Formula & Symmetry & Case & measured & Theory & Remark & Result \\
\hline
triclinic H2ZnSO5 & P-1 & - & H2ZnSO5 (C2/c): volume 9.83 Å³/atom (diffraction) & PET-MAD-S 1.6 (machine-learned potential) & doubtful & volume 9.8 Å³ per atom \\
trigonal TiSn2SSe5 & P3m1 & ε_[11-20] = -1.5%, uniaxial & - & LDA & - & energy relative to the unstrained cell 1.542 meV/atom; uniaxial stress, positive in tension -1.557 GPa \\
orthorhombic TiNbAl6 & Cmmm & - & - & r²SCAN & - & density of states within about 0.2 eV of the Fermi level 0.294 states/eV per atom \\
Gd2CuS4 & I4/mmm & - & - & PBEsol & - & energy of formation -1.42 eV per atom \\